Calculated properties

DD-r2SCANH predicts that NaLiNb2Te4 (P-3m1) has a calculated VBM–CBM gap of 0.85 eV.
AK13 predicts that monoclinic MgTl2SiTeSe3 (Cm) has a harmonic mean of the directional hole effective masses of 0.589 mₑ and a median optical transition energy of 5.278 eV.
DFT-HSE06 gives rhombohedral CrAs2Se6 (R3) (+0.8% biaxial strain in the (0001) plane) a calculated VBM–CBM gap of 0.00 eV.
r2SCAN+D3(BJ) gives tetragonal Hf3Te2 (I4/mmm) (+1.2% biaxial strain in the (001) plane) a lattice constant a of 3.723 Å, a lattice constant c of 18.06 Å, a crystallographic density Dx of 10.49 g/cm³, a ⟨dNN⟩ of 2.946 Å, a d_min(Te–first shell) of 2.934 Å and a longest Te–X distance (X = first-shell neighbor) of 2.996 Å. Measurements on unstrained Hf3Te2 (I4/mmm) find a = 3.684, c = 17.901 Å (cell quoted from ICSD entry 75936).
HSEsol predicts that tetragonal Mg2HfGa (P4/mmm) has a lowest zone-centre optic mode frequency (negative when imaginary) of 141.6 1/cm.
DFT-HSE06 predicts that orthorhombic Pb4SnTe5 (Imm2) (on the lattice of Cd4SnTe5) has a calculated VBM–CBM gap of 0.56 eV. In the lab, Pb0.8Sn0.2Te (alloy, Fm-3m) shows a band gap of 0.21 eV (300 K, p-type, near-surface region, from extrapolation of capacitance curve, electrolyte capacitance-voltage).
DFT-r2SCAN predicts that trigonal ordered LiTaSe0.5Te1.5 (P3m1) has a calculated VBM–CBM gap of 0.71 eV.
DFT-PBEsol gives monoclinic KTlIn2ICl3 (Pm) (remark: doubtful) a harmonic mean of the directional hole effective masses of 1.908 mₑ.
DFT-PBEsol predicts that monoclinic Sr2LuBiO6 (C2/m) (+0.8% biaxial strain in the (010) plane) (remark: doubtful) has an electron effective mass of 0.47 mₑ.
WC gives orthorhombic strontium pyroantimonate (Sr2Sb2O7) (Cmcm) (remark: doubtful: it includes the strain energy of another functional's geometry) a formation energy from the elements of -1.98 eV/atom.
OFR2 predicts that ScAs (P63/mmc) has a mean atomic volume of 20.7 Å³/atom. Experimentally, ScAs (Fm-3m) has a volume of 20.39 Å³/atom (diffraction).
SevenNet-l3i5 (machine-learned potential) gives hexagonal CdAu2Ga (P6_3/mmc) an isotropic shear modulus μ (Hill approximation) of 11.13 GPa, a modulus of elasticity (Hill average) of 32.01 GPa, a C11 of 114.3 GPa, a C12 of 92.18 GPa, a C13 of 76.18 GPa and a C33 of 86.44 GPa.
rVV10 gives monoclinic C3H6MoN2O6 (P2_1/m) (at 3 GPa) (remark: doubtful) a harmonic mean of the directional hole effective masses of 3.818 mₑ.
DFT (LDA) gives rhombohedral KTlI2 (R-3m) a calculated VBM–CBM gap of 2.64 eV.
DFT-PBEsol gives Ba2FeF6 (I4/mmm) (spins alternating (110) planes) a mean atomic volume of 15.1 Å³/atom.
DFT-HSE06 predicts that rhombohedral K2CdSnI6 (R3) (+2% biaxial strain in the (0001) plane) has a calculated VBM–CBM gap of 1.90 eV.